| Crystal | Symmetry | Case | Functional | Remark | Result | experimental value |
|---|---|---|---|---|---|---|
| Y3Ag2 | P4/mbm, no. 127 | (100)-oriented surface, 4.2 Å film | DFT-PBE | - | work function 3.3 eV | - |
| ZrTi3Si4 | Pm | Ag substituting for Ti (site 2 of 3), 1 in 12 | DFT-r2SCAN | - | substitution energy 3.4 eV | - |
| HgZn3S4 | Cm, no. 8 | (010)-oriented surface, 9.8 Å film | PBEsol+D3(BJ) | doubtful: it includes the strain energy of another functional's geometry | surface energy 0.7 J/m² | - |
| SnGe3 | P3m1, no. 156 | - | DFT-PBEsol | - | lattice constant a 4.156 Å; lattice constant c 6.869 Å; density 5.439 g/cm³; mean distance to the nearest neighbour 2.514 Å; mean distance from Ge to its 4 nearest neighbours 2.541 Å | - |
| InGaNAs | R3m, no. 160 | - | PW91 | doubtful: it includes the strain energy of another functional's geometry | formation energy 0.2 eV per atom | - |
| V3Co | Pm-3n | Ga substituting for Co, 12.5% Ga | DFT-PBEsol | - | lattice constant a 4.620 Å; mean distance from the doped site to its 12 nearest neighbours 2.621 Å; change in volume per atom 1.109 % | - |
| TiSnF8 | Cmmm, no. 65 | bismuth-on-titanium substitution, 1 in 4 | PBE+D3(BJ) | - | substitution energy 7.0 eV | - |
| Ga2Al2N3P | Pm | O substituting for N (site 3 of 3), 1 in 12 | PBE+D3(BJ) | doubtful: it includes the strain energy of another functional's geometry | substitution energy -1.3 eV | - |
| RhCo | P-6m2 | (11-20) surface, 7.9 Å film | DFT-r2SCAN | - | density of states within about 0.2 eV of the Fermi level 0.900 states/eV per atom; spin polarisation near the Fermi level -36.38 %; largest spin moment on one atom 2.220 μB | - |
| AuGaSTe | R3m, no. 160 | (11-20)-oriented surface, 6.4 Å film | DFT-PBE | - | computed smallest direct gap 0.468 eV | - |
| HZO | P-4m2, no. 115 | neutral missing hafnium atom, 24-atom cell | DFT-PBE | - | net spin moment of the cell 4 μB; largest spin moment on one atom 0.576 μB | - |
| Mg2GaAl3O8 | C2/m, no. 12 | zinc-on-magnesium substitution, 1 in 4 | SevenNet-0 (machine-learned potential) | - | substitution energy 2.9 eV | - |
| BiF5 | I4/m | - | DFT-HSE06 | - | computed band gap 3.9 eV | - |
| Hf2CrN3 | P-3m1 | (10-10) surface, 8.2 Å film | DFT-PBE | - | density of states within about 0.2 eV of the Fermi level 0.368 states/eV per atom; spin polarisation near the Fermi level 23.59 %; largest spin moment on one atom 2.126 μB | - |
| silicon carbide | Cm, no. 8 | aluminum-on-silicon substitution (site 6 of 6), 1 in 12 | DFT-PBEsol | doubtful: the moment doesn't fit the electron count, so bands are partly filled on this k-mesh | net spin moment of the cell 0.503 μB; largest spin moment on one atom 0.085 μB | - |
| CsPbI2Cl | P4/mmm, no. 123 | - | rSCAN | doubtful: it includes the strain energy of another functional's geometry | formation energy -1.4 eV per atom | - |
| GeSi2 | C2/m, no. 12 | (001)-oriented surface, 10.0 Å film, hydrogen-capped | PBE0@PBE | - | ionization potential 5.6 eV | - |
| TiTaW2 | Cmm2 | - | PET-OMAD-S (machine-learned potential) | - | lowest optical phonon at the zone centre (negative if imaginary) 55.30 cm⁻¹ | - |
| SrPd2As2 | I4/mmm | (100) surface, 8.7 Å film | DFT (LDA) | - | computed band gap 0.0 eV | bulk SrPd2As2 (I4/mmm): band gap = 0 eV (a metal, no gap) |
| Sn2GeSi | P-4m2, no. 115 | boron-on-silicon substitution, 1 in 8 | DFT-PBEsol | - | lattice constant a 4.238 Å; lattice constant c 6.005 Å; mean distance from the doped site to its 4 nearest neighbours 2.303 Å; change in volume per atom -2.789 % | - |
| Zr2NbMoN4 | Pmm2, no. 25 | - | DFT-r2SCAN | - | density of states within about 0.4 eV of the Fermi level 0.373 states/eV per atom | - |
| SnGe2O6 | C2, no. 5 | - | rigid-ion Morse (force field) | - | bulk modulus 10 GPa | - |
| Cu2InAlO4 | P-3m1, no. 164 | - | DFT (LDA) | doubtful: it includes the strain energy of another functional's geometry | formation energy -1.8 eV per atom | - |
| Ga3AlAs4 | Cm, no. 8 | (010)-oriented surface, 4.0 Å film | DFT (LDA) | - | ionization potential 5.8 eV | - |